DFT results

## ordered W₀.₇₅Mo₀.₂₅O₃ (space group P4/mmm), +2% biaxial strain in the (110) plane, other dimensions held
LDA results
remark: doubtful
strain energy per atom: 18.05 meV atom⁻¹

## B₃SbP₄ (space group P4̄m2), on the lattice of B3AlP4
GFN1-xTB (tight binding) results
calculated electronic band gap: 0.0 eV

## CaZnAsI (space group R3m)
PET-MAD-S 1.6+D3(BJ) (machine-learned potential) results
remark: doubtful: it relaxed to a cell whose proportions differ from the given one's by over 8%
lowest zone-center optical phonon frequency (negative if imaginary): 65.38 cm^-1

## OsFeSb₃As (space group Pm), +3% uniaxial strain along [010], other dimensions held
GGA-PBE results
density of states within about 0.2 eV of the Fermi energy: 0.435 states/eV per atom
strain energy per atom: 11.07 meV atom⁻¹
uniaxial stress (tension positive): 4.846 GPa

## In3GaN4 (space group Cm), -1.2% biaxial strain in the (001) plane
GGA-PBE results
strain energy per atom: 2.978 meV atom⁻¹
average in-plane stress (tensile positive): -2.686 GPa

## AuSbS2 (space group C2/m)
r²SCAN results
remark: doubtful
average electron speed at the Fermi level: 8.052 10⁵ m/s

## La4PbSb2 (space group I-42d), +2.4% biaxial strain in the (001) plane, other dimensions held
RPBE results
remark: doubtful: the average over energy may be far from the value at the Fermi level itself, and can even change the other way
density of states within about 0.4 eV of the Fermi energy: 0.844 states/eV per atom

## Zr₃Ge₃N₈ (space group C2)
GLLB-SC results
remark: doubtful
hole effective mass m_h* harmonically averaged over directions: 1.350 mₑ

## HfZr2GeO8 (space group I-4)
GGA-PBEsol results
formation enthalpy: -3.2 eV/atom

## Bi₂S₃ (bismuth sulfide) (space group R3̄m)
PBE+D3(BJ) results
effective mass of electrons: 0.20 mₑ
measured: Bi2S3 (Pnma): electron mass = 0.76 m_e (polycrystal, 3.4e+19 carriers per cm³, 295 K)

## MgGeN₂ (magnesium germanium nitride) (space group R3m), +1% biaxial strain in the (0001) plane
LAK results
calculated E_g^dir: 0.697 eV
measured: MgGeN2 (Pna21): band gap = 4.28 eV (film, optical transmittance)

## Cu2V2O7 (space group C2/m), +1.12% shear strain between [100] and [010]
PBE+U results
calculated electronic band gap: 1.9 eV
measured: unstrained Cu2V2O7 (phase not stated): band gap = 2.2 eV (sonication-assisted sol-gel synthesis)

## LaYN₂ (space group C2/m)
GGA-PBE results
average volume per atom: 17 Å³ per atom

## ordered MoS₀.₂₅Se₁.₇₅ (space group Cm), -1.6% uniaxial strain along [010]
LDA results
remark: doubtful
effective mass of electrons: 0.51 mₑ

## La2RuAlO6 (space group P4/mmm)
rev-vdW-DF2 results
density of states within about 0.2 eV of the Fermi energy: 0.343 states/eV per atom
spin polarization near the Fermi level: -10.69 %
maximum site-projected spin moment: 0.287 μB

## ordered Ga₀.₅Al₀.₅P₀.₅Sb₀.₅ (space group Pmm2), +1% biaxial strain in the (010) plane
r²SCAN results
remark: without LO-TO splitting
highest phonon wavenumber at q = 0 (without LO–TO splitting): 392 cm^-1

## HgCl (space group I4/mmm)
PET-OMAD-S+D3(BJ) (machine-learned potential) results
remark: without LO-TO splitting
highest phonon wavenumber at q = 0 (without LO–TO splitting): 264 cm^-1
measured: highest zone-centre phonon = 270 cm⁻¹ (A1g symmetric Hg-Cl stretch, Raman)

## ordered Cd₀.₂₅Hg₀.₂₅Zn₀.₅S (space group P3m1)
GGA-PBEsol results
effective mass of electrons: 0.09 mₑ

## wurtzite aluminum antimonide
GGA-PBEsol results
lowest zone-center optical phonon frequency (negative if imaginary): 43.99 cm^-1

## ordered CdSe₀.₈Te₀.₂ (space group I4̄m2)
GGA-PBE results
effective mass of electrons: 0.05 mₑ

## ZrPtS₂Se₂, atomically thin sheet, +0.75% biaxial strain in its plane
r²SCAN results
remark: without LO-TO splitting
highest phonon wavenumber at q = 0 (without LO–TO splitting): 366 cm^-1

## NbSeTe (space group P3̄m1)
LDA results
remark: doubtful: it includes the strain energy of another functional's geometry
relative energy vs. the P6̄m2 ordering with 30% heteroatomic pairs: -9.020 meV atom⁻¹

## InF3 (space group Pm-3m), on the lattice of ScF3
GGA-PBE results
arithmetic mean of the Voigt and Reuss shear moduli: 36.51 GPa
E_Hill: 100.1 GPa
C11: 305.7 GPa
C12: 39.72 GPa
C44: 9.04 GPa

## Cd3ZnS4 (space group P3m1), +2.4% biaxial strain in the (0001) plane
LDA results
strain perpendicular to the (0001) plane: -2.026 %